Computed values

With r²SCAN+rVV10, we obtain for monoclinic C₁₈H₁₄BrNO (space group P2₁, no. 4) a minimum H–O interatomic distance of 1.03 Å, a minimum C–H interatomic distance of 1.08 Å, a minimum C–N interatomic distance of 1.30 Å, a minimum C–O interatomic distance of 1.33 Å, a minimum C–C interatomic distance of 1.36 Å and a minimum C–Br interatomic distance of 1.89 Å. With r²SCAN, we obtain for monoclinic CsDyMo₂O₈ (space group P2/c, no. 13) an elastic stiffness C11 of 50.3 GPa, an elastic stiffness C12 of 30.4 GPa, an elastic stiffness C13 of 18.8 GPa, an elastic stiffness C22 of 112 GPa, an elastic stiffness C23 of 29.0 GPa and an elastic stiffness C33 of 65.2 GPa. With r²SCAN, we obtain for tetragonal Cs₂AlHF₄ (space group P4/mmm, no. 123) an energy above the hull (EAH) of 34 meV/atom, an E_coh per atom of 4.20 eV per atom and a calculated density of 3.71 g cm⁻³. Calculations on monoclinic Ba₂PmPaS₆ (space group P2₁/c, no. 14) with r²SCAN+rVV10 shifted to the HSE06 gap yield a refractive index at 589 nm normal to the bc plane of 2.52, a refractive index n_c at 589 nm of 2.53 and a refractive index at 589 nm for light polarized along b of 2.54. Calculations on β-bismuth ferrite with r²SCAN+U shifted to the HSE06 gap yield a real part of the refractive index for E ∥ a at 589 nm of 2.74, a refractive index at 589 nm for light polarized along b of 2.74 and a refractive index n_c at 589 nm of 2.78. Experiment gives BiFeO3 (perovskite, R3c) a refractive index of 3.22 (at 600 nm, polycrystalline film with some voids, graded-index fit, spectroscopic ellipsometry). Experiment gives BiFeO3 (rhombohedral 3m perovskite, R3c) a refractive index of 2.836 (film, 47 nm, at 800 nm, in the basal plane, spectroscopic ellipsometry). With r²SCAN, we obtain for hexagonal Ti₆CuSn₂ (space group P-62m, no. 189) a cell volume per atom of 17.9 Å³/atom. Calculations on Pd7SbP2 (space group I4/mmm) with r²SCAN yield a reflectivity (450 nm) of 40 %, a reflectivity (550 nm) of 50 %, a reflectivity (633 nm) of 53 % and a reflectivity (650 nm) of 54 %. With r²SCAN, we obtain for orthorhombic LiCN (lithium cyanide) (space group Pnma, no. 62) a modulus of elasticity in shear of 4.4 GPa, a Young's modulus (Y) of 11.1 GPa, a Poisson's ratio of 0.27, a calculated density of 1.05 g cm⁻³, a bulk modulus of 5.8 GPa and an elastic anisotropy index Aᵁ of 9.8. Experiment gives LiCN (Pnma) a density of 1.075 g/cm³ (298 K).